Computed values

crystal	space group	system	theory	remark	result	lab value
orthorhombic CrLaO3	-	on the lattice of YCrO3	AM05	-	net magnetic moment 0.60 μB per atom	-
Fe3PtCo	P4mm	-	MACE-MPA-0 (machine-learned potential)	without LO-TO splitting	highest zone-center phonon frequency 253 cm⁻¹	-
VTaSe2	R-3m	-	LDA	doubtful	formation energy -0.22 eV per atom	-
NiMnFe2	P3m1	-	PBE	-	formation energy 0.06 eV per atom	-
InScN2	R-3m	-	PBE	-	formation energy -0.96 eV per atom	-
NbBa2ScO6	P4/mmm	+4.5% biaxial strain in the (001) plane, other dimensions held	PET-MAD-S 1.6 (machine-learned potential)	-	energy relative to the unstrained cell 58.05 meV/atom; mean in-plane stress, positive in tension 13.32 GPa	-
PdNi6Cu2Sn3	P-3m1	-4.5% biaxial strain in the (0001) plane	r2SCAN+rVV10	-	density of states within about 0.4 eV of the Fermi level 0.498 states/eV per atom; energy relative to the unstrained cell 62.59 meV/atom; mean in-plane stress, positive in tension -17.61 GPa	-
WS2	-	sheet, +3% biaxial strain in its plane	PBE	without LO-TO splitting	highest zone-center phonon frequency 414 cm⁻¹	-
rutile HfO2	-	-	HSE06	-	calculated band gap 5.48 eV	HfO2 (phase not stated): band gap = 5.8 eV
NiPd2IrGe2	P-4m2	+1.2% uniaxial strain along [100]	PBE	-	calculated band gap 0.00 eV	-
Mg2CdZnO4	Pm	-	PBEsol	-	formation energy -1.96 eV per atom	-
ZrHfSiO6	P2	-	PBEsol	-	lattice constant a 5.711 Å; lattice constant b 6.391 Å; lattice constant c 5.734 Å; density 3.502 g/cm³; mean distance to the nearest neighbour 1.768 Å; β of the conventional cell 116.9 °	-
Al2Cu2Co	Imm2	-	EAM (force field)	doubtful: it relaxed to a cell whose proportions differ from the given one's by over 8%	shear modulus (Hill average) 26.49 GPa; Young's modulus (Hill average) 72.29 GPa	-
Ti2CaSrO6	I-42m	-1% uniaxial strain along [110]	r2SCAN	-	calculated band gap 2.59 eV	-
In2S3	P61	-	PBEsol	-	volume 25.7 Å³ per atom	In2S3 (R-3c): volume = 21.83 Å³/atom (diffraction)
ZnNa2S2	Ibam	-	PBEsol+D3(BJ)	doubtful: it includes the strain energy of another functional's geometry	formation energy -1.07 eV per atom	-